Computed values

Task: estimate the LC-ωPBE-D3(BJ)/SMD//B3LYP-D4 result for the aqueous cleavage of the Si-N bond of Si(OH)3-NH2 (a cluster model of silicon nitride) by F⁻ (3 further explicit waters, etchant at 1 mol/L, associative path) (remark: this method missed its lab check; ωB97M-V's Si-N barriers are far below those from measured etch rates).
Answer: Gibbs energy barrier at 25 °C (largest rise from the reactants or any minimum reached first) 49.8 kJ/mol and log10 of the Eyring rate per bond in s⁻¹ (25 °C, 1 mol/L of etchant) 4.1

Task: estimate the harmonic transition-state theory on RPBE//rev-vdW-DF2 result for MoOCl4* → MoCl4* + O* on Mo(110) precovered with 8.0 Cl/nm² (surface cell area 1.12 nm²) (remark: the layer rearranges into a higher form than its reference, and a lower one may exist; an adsorbed state may be short-lived; may be too fast, as any rise to the separated fragments isn't counted; the reactant is unbound in this method, so this means little).
Answer: log10 of the forward rate constant in s⁻¹ (200 °C) 12.7, log10 of the forward rate constant in s⁻¹ (300 °C) 12.8 and log10 of the forward rate constant in s⁻¹ (400 °C) 12.9

Task: estimate the r2SCAN-D4/SMD//B3LYP-D4 result for Ge-F cleavage by HCl(aq) in Ge(OH)3-F (reactants plus 3 explicit H2O, preformed etchant complex conc. 1 M, associative mechanism) (remark: this method missed its lab check).
Answer: Gibbs energy of the reactant complex relative to the separated reactants (25 °C) 10.7 kJ/mol, Gibbs energy of the first transition state relative to the separated reactants (Ge-Cl forms, 25 °C) 16.0 kJ/mol, Gibbs energy of the intermediate relative to the separated reactants (adduct, 25 °C) 0.7 kJ/mol, Gibbs energy of the second transition state relative to the separated reactants (Ge-F breaks and H transfer, 25 °C) 26.5 kJ/mol and Gibbs energy of the product complex relative to the separated reactants (25 °C) 11.4 kJ/mol

Task: estimate the RPBE//rev-vdW-DF2 result for the reaction CHCHCC* → CHCC* + CH* on Ru(10-15).
Answer: activation barrier from the adsorbed reactant 1.05 eV

Q: What does HSE06-D3(BJ)//r2SCAN+rVV10 give for the etch step (*O)2SiF(OH) + HF(g) + HF(g) → (*O)SiF2(OH) + *OH + HF(g) (HF breaking the Si-O back bond, with a second HF as the proton's relay) on α-quartz SiO2(0001) with 9.7 Q2 silanols (OH groups) per nm² (1.44 nm² surface cell) (remark: not checked against measurements; a better way to the gas may need less)?
A: The desorption energy of the gaseous product is 0.52 eV.

Task: estimate the PBE0-D3(BJ)//ωB97X-D3(BJ) result for gaseous Co(CO)3⁻ (singlet, anion of: tricarbonylcobalt).
Answer: electronic energy of the triplet relative to the singlet 0.23 eV

Task: estimate the RPBE//r2SCAN+rVV10 result for the removal of one surface atom as SiF4(g) on H-terminated Si(110) surface, one H atop each top Si atom, after F substitution of 9.6 H nm⁻² (1.25 nm² surface cell) (remark: not checked against measurements; an upper bound).
Answer: removal energy (at the easiest site found, with any ligands taken from the surface) 1.83 eV

Task: estimate the transition-state theory on optB88-vdW//r2SCAN+rVV10 result for the reaction C3H9Si* + H2O → C3H10OSi + H* at a full inhibitor layer of chlorotrimethylsilane (bound by SiMe3Cl + H* → SiC3H9* + HCl; 2.5 per nm²) on non-crystalline HfO2 with 6.7 surface OH groups per square nanometer (1.19 nm² surface unit cell, gas-phase pressure of 10 Pa) (remark: r2SCAN+rVV10 missed its lab check on layers' densities and losses; one patch of a glass that a learned potential made; with estimated vibrations).
Answer: log10 of the net rate per site in s⁻¹, ignoring competing reactions (150 °C) -13.8, log10 of the net rate per site in s⁻¹, ignoring competing reactions (250 °C) -11.1, log10 of the net rate per site in s⁻¹, ignoring competing reactions (350 °C) -9.3 and log10 of the net rate per site in s⁻¹, ignoring competing reactions (450 °C) -7.9

Task: estimate the ωB97M-V/SMD//B3LYP-D4 result for Ge-Ge bond cleavage by F⁻ in the germanium cluster model GeH(GeH3)F-GeH3 in water (3 added explicit waters, c(etchant) = 1 mol/L, along the associative path) (remark: this method missed its lab check).
Answer: electronic energy of the reactant complex relative to the separated reactants -29.0 kJ/mol, electronic energy of the first intermediate relative to the separated reactants (adduct) -49.0 kJ/mol, electronic energy of the second transition state relative to the separated reactants (Ge-O forms and Ge-Ge breaks) 54.8 kJ/mol, electronic energy of the third transition state relative to the separated reactants (H transfer) 67.4 kJ/mol and electronic energy of the product complex relative to the separated reactants -48.2 kJ/mol

Task: estimate the B3LYP-D4/C-PCM with 12 explicit outer waters result for [SnF(OH)4(H2O)]⁻(aq) (octahedrally coordinated, singlet spin state).
Answer: mean bond length from Sn to F 2.058 Å, mean bond length from Sn to hydroxide 2.056 Å, mean bond length from Sn to water 2.207 Å, number of hydrogen bonds donated to the outer waters 5 and number of hydrogen bonds accepted from the outer waters 8

Q: What does r2SCAN-D4//ωB97X-D3(BJ) give for the gas-phase dissociation Nb(SH)5 → Nb(SH)4 + SH (remark: not checked against measurements)?
A: The bond dissociation energy at 0 K is 2.06 eV.

Q: What does ωB97M-V//ωB97X-D3(BJ) give for the gas-phase reaction e + SiF2(NiPr2) → SiF(NiPr2) + F⁺ + 2e (remark: not checked against measurements)?
A: The thermochemical threshold energy at 0 K is 21.78 eV.

Q: What does r²SCAN give for an In atom (bonded to 6 O; 3.03 Å from the defect) at interstitial H (charge +1; as a hydroxyl; nearest metals In at 2.4 Å, In at 2.6 Å, In at 2.7 Å, In at 2.7 Å and Ga at 2.9 Å) in a-In-Ga-O (cation ratio In:Ga = 2:1) (remark: not checked against measurements; a learned potential made the glass; without the cell's charged background, about 0.2 eV higher per unit of positive charge; with the core hole its sign may differ)?
A: The initial-state In 1s binding-energy shift (relative to its element's mean in the defect-free film) is 0.13 eV and the initial-state In 1s binding-energy shift (relative to the same atom without the defect) is 0.11 eV.

Q: What does r2SCAN with half a core hole give for an O atom (of a hydroxyl; neighbours Ga at 1.91 Å (which has 4 O), In at 2.22 Å (6 O), In at 2.27 Å (6 O); H at 0.994 Å; 0.99 Å from the defect) at interstitial H (charge +1; as a hydroxyl; nearest metals Ga at 2.3 Å, In at 2.6 Å, In at 2.8 Å, In at 3.0 Å and In at 3.0 Å) in amorphous In-Ga oxide (In:Ga = 3:1) (remark: such values missed their lab check; a learned potential made the glass)?
A: The shift of the onset of the O K-edge absorption (relative to the same atom without the defect) is 1.79 eV and the shift of the centroid of the O K-edge absorption (relative to the same atom without the defect) is 1.60 eV.

Task: estimate the r²SCAN result for hexagonal MgB2.
Answer: lattice constant a 3.068 Å and lattice constant c 3.511 Å
Measurements on it find a = 3.085, c = 3.525 Å (hexagonal AlB2-type (C32), powder XRD).

Q: What does scalar-relativistic ωB97M-V give for an isolated pair of neutral F and Cl atoms (lowest electronic state found, head-on collision, by centre-of-mass energy) (remark: not checked against measurements)?
A: The distance of closest approach (at 1000 eV) is 0.3509 Å and the distance of closest approach (at 3000 eV) is 0.2154 Å.

Q: What does r2SCAN+rVV10 give for the monoclinic P21/c phase of ZrO2 with 6.25 cat.% Sc, a compensating O-vacancy site fraction of 1.56% and an uncompensated one of 3.12% (relaxed lattice parameters and positions (zero stress), one Zr30Sc2O61 SQS, no configurational averaging)?
A: The monoclinic angle is 99.1 degrees and the volume per cation site is 34.95 Å³.

Task: estimate the HISS + transition-state theory with a kT/h prefactor result for a regular Si-O bond near the interface of SiO2 on the polar faces of 4H-SiC (0.1 Å into the amorphous SiO2 from interface 1, the Si face, (0001), of 4H-SiC against SiO2, total charge 0, reaction: Si-O + H2 → Si-H + H-O) (remark: one path at one site in one model; the reactants have a lower arrangement; not checked against measurements).
Answer: log10 of the zero-point-corrected forward rate per second (at 125 °C) -4.5 and log10 of the zero-point-corrected forward rate per second (at 400 °C) 2.9

Q: What does PBE0-D3(BJ) give for the gas-phase reaction YCp3(CO) → YCp3 + CO (remark: not checked against measurements)?
A: The bond dissociation enthalpy at 298 K is 50.2 kJ/mol and the reaction entropy at 298 K and 1 bar is 141 J/(mol K).

Task: estimate the PBEsol on rescaled r2SCAN geometries result for a freestanding 1.17 nm thick membrane with (110) surface orientation, made of Ta in Im-3m, #229 (5 atomic planes, ordered array of 6.5 O adatoms per nm² on the upper surface) (remark: this method missed its lab check on elements' work functions).
Answer: work function (mean of the top and bottom faces) 4.80 eV

Q: What does RPBE give for a Si dangling bond (backed by two Si and one Ge) near the interface of HfO2/SiO2 on Si0.75Ge0.25(001) strained to Si (0.4 Å into the Si0.75Ge0.25 from interface 1, the upper (001) face of Si0.75Ge0.25 against SiO2, total charge 0, reaction: among the atoms of Si• + HF, a step that breaks Ge-Si, Hf-F and O-H and forms Si-F and Si-H) (remark: one path at one site in one model; not checked against measurements)?
A: The reaction energy (final less initial state) is 0.75 eV.

Q: What does HSE06-D3(BJ) on r2SCAN+rVV10 geometries give for a bilayer of WSSe (Se-W-S from the bottom) on MoSSe (Se-Mo-S from the bottom) midway between AbA BcB and AbA CaC stacking (stacking written from the bottom layer up, anion sites capitalized, lattice mismatch fully accommodated by strain) (remark: not checked against measurements; sensitive to the layer spacing, which this method didn't relax)?
A: The energy relative to AbA BcB stacking is 21.01 meV per unit cell.

Q: What does r2SCAN+rVV10 on rescaled r2SCAN geometries give for C bound to the Si vacancy in Ni2Si in Pnma, #62 (remark: not checked against measurements)?
A: The log10 of the vacancies per host atom needed to trap half of the C (100 °C) is -21.7, the log10 of the vacancies per host atom needed to trap half of the C (400 °C) is -12.4 and the log10 of the vacancies per host atom needed to trap half of the C (800 °C) is -8.2.

Q: What does HSE give for wurtzite GaN alloyed with Mg and Ge at 8.33% and 8.33% of the cation sites, respectively (fully relaxed, single Ga40Mg4Ge4N48 SQS, single domain) (remark: not checked against measurements)?
A: The piezoelectric constant e33 is 0.79 C/m², the piezoelectric constant e31 is -0.42 C/m², the piezoelectric constant e15 is -0.30 C/m² and the piezoelectric constant e31,f of a clamped film is -0.62 C/m².

Q: What does GGA-PBEsol give for w-ZnO ((0001) layer under equibiaxial strain of +3%, domain-wall-free polarity inversion through the h-BN-like layered structure)?
A: The spontaneous polarization (half the charge switched along c) is 73.2 μC/cm².

Task: estimate the LAK on r2SCAN geometries result for a Zn atom (bonded to 3 O and 1 H; to 4 O without the defect; 1.77 Å from the defect) at an O vacancy holding two H (charge +2; as one H on metal and a hydroxyl; the missing O was bonded to 2 Ga and 1 Zn; nearest metals Ga at 1.8 Å, Zn at 1.9 Å, Ga at 2.4 Å, In at 2.8 Å and Zn at 3.6 Å) in amorphous InGaZnO4 quenched at 270 K/ps (remark: such values missed their lab check; a learned potential made the glass; includes a lasting rearrangement of the glass).
Answer: quadrupole coupling C_Q of ⁶⁷Zn -25.6 MHz

Task: estimate the r²SCAN result for the (Mg(Ga) + C(O)) complex in β-Ga2O3 (charge +2, at a 6-fold site of Ga and a 3-fold site of O, C1 symmetry, local vibrational mode: the highest of 2, mainly a stretch of O-C) (remark: its lab check passed, but had no case like this).
Answer: harmonic wavenumber 1094 cm-1, harmonic wavenumber (¹³C in place of ¹²C at the defect's C) 1066 cm-1 and harmonic wavenumber (¹⁸O in place of ¹⁶O at an O 1.38 Å from the defect's C) 1078 cm-1

Task: estimate the HSE result for LaPd3S4 in Pm-3n, #223 (r2SCAN-relaxed structure).
Answer: product ρλ of resistivity and mean free path (constant mean free path) 29.6 ×10⁻¹⁶ Ω m²

Q: What does binary-encounter-Bethe (BEB) theory on Hartree-Fock orbitals with an ωB97M-V threshold give for gaseous TiF4(OMe2) (name: (dimethyl ether)tetrafluorotitanium) (remark: not checked against measurements; Hartree-Fock's electronic state may differ from DFT's)?
A: The total electron-impact ionization cross section at 12 eV is 0.0357 Å², the total electron-impact ionization cross section at 15 eV is 0.252 Å², the total electron-impact ionization cross section at 20 eV is 1.68 Å², the total electron-impact ionization cross section at 30 eV is 5.80 Å², the total electron-impact ionization cross section at 50 eV is 10.2 Å² and the total electron-impact ionization cross section at 70 eV is 12.0 Å².

Q: What does r2SCAN+rVV10 give for anatase TiO2 with 2 In for Ti and 2 Sb for Ti in 8 formula units (lowest arrangement found, stress-free, space group P2221) (remark: not checked against measurements)?
A: The largest displacement of O from its ideal site is 0.18 Å.

Q: What does HSE06 + Boltzmann transport with a constant mean free path give for LiBaGe2 in Pnma (r2SCAN structure, axes b < a < c) (remark: not checked against measurements)?
A: The transverse orbital magnetoresistance Δρ/ρ (averaged over three axes, with field times mean free path at 100 T nm) is 0.66 %, the transverse orbital magnetoresistance Δρ/ρ (averaged over three axes, with field times mean free path at 1000 T nm) is 32 %, the longitudinal orbital magnetoresistance Δρ/ρ (averaged over three axes, with field times mean free path at 100 T nm) is 0.48 % and the longitudinal orbital magnetoresistance Δρ/ρ (averaged over three axes, with field times mean free path at 1000 T nm) is 18 %.

Task: estimate the B3LYP-D4/C-PCM result for the second intermediate in the aqueous cleavage of the Si-N bond of SiF3-NHSiH3 (a cluster model of silicon nitride) by HF2⁻ with NH4⁺ (3 further explicit waters, etchant at 1 mol/L, its parts already together, associative path; at this point: adduct).
Answer: Si-N distance (bond to the leaving group) 1.818 Å